* orthorhombic AsCdP in No. 24: HSE calculated electronic band gap 1.15 eV
* rhombohedral NiPt in No. 166: LDA+SOC net magnetic moment μ 0.44 Bohr magnetons per atom [observed: Ni0.5Pt0.5 (alloy, Fm-3m): saturation moment per atom = 0.22 μB (average moment per atom)]